First-principles data

With DFT (LDA), we obtain for Ga0.75Sc0.25N (wurtzite), La content 8.33% of cation sites (stress-free, Ga32Sc12La4N48 SQS supercell, one configuration) (remark: not checked against measurements) a lattice constant a of 3.310 Å and a lattice constant c of 5.190 Å.
Calculations on wurtzite GaN ((0001) film at +2% biaxial strain) with r2SCAN+rVV10 (remark: not checked against measurements) yield a lattice constant a of 3.240 Å and a lattice constant c of 5.124 Å.
Calculations on Mo-doped polar orthorhombic (Pca2_1) HfO2 with Mo on 6.25% of the cation sites and compensating vacancies on 3.12% of the cation sites (stress-free, Hf29Mo2O64 SQS supercell, one configuration) with DFT (r2SCAN) (remark: not checked against measurements) yield a lattice constant a of 5.260 Å, a lattice constant b of 5.012 Å and a lattice constant c of 5.051 Å.
With r2SCAN+rVV10, we obtain for the polar Pca2₁ phase of ZrO2 with 6.25 cat.% Ba and compensating vacancies on 3.12% of O sites ((001) layer biaxially strained by -2%, one Zr30Ba2O62 quasirandom cell, no configurational averaging) (remark: not checked against measurements) a lattice constant a of 5.209 Å, a lattice constant b of 4.955 Å and a lattice constant c of 5.212 Å.
With DFT (PBEsol), we obtain for perovskite SrTiO3 with 1 substitutional Sr_Ti and 1 V_O in 8 formula units (lowest-energy configuration found, zero stress, space group P1, pseudocubic axes with a ≤ b ≤ c) (remark: not checked against measurements) a lattice constant a of 3.903 Å, a lattice constant b of 3.958 Å, a lattice constant c of 3.990 Å, a volume per formula unit of 61.64 Å³, a mean bond angle at the anions that join octahedra of 162.3 degrees and a largest deviation of a cell angle from 90° of 0.3 degrees.
Calculations on Pd2B (#58) with DFT (r2SCAN) yield a lattice constant a of 4.7089 Å, a lattice constant b of 5.1364 Å and a lattice constant c of 3.1474 Å. Measurements on it find a = 4.692, b = 5.127, c = 3.11 Å (diffraction, on the paper's own axes).
With DFT (PBEsol), we obtain for the polar Pca2₁ phase of HfO2 with 3.12 cat.% Sr and compensating vacancies on 1.56% of O sites ((111) layer biaxially strained by +3%, one Hf31SrO63 quasirandom cell, no configurational averaging) (remark: not checked against measurements) a lattice constant a of 5.309 Å, a lattice constant b of 5.087 Å and a lattice constant c of 5.112 Å.
With DFT (r2SCAN), we obtain for ZB Al0.75Sc0.25N containing hafnium dopants on 6.25% of cation sites and compensating cation vacancies at a site fraction of 2.08% (stress-free, Al32Sc12Hf3N48 SQS supercell, one configuration) (remark: not checked against measurements) a lattice constant a of 4.540 Å.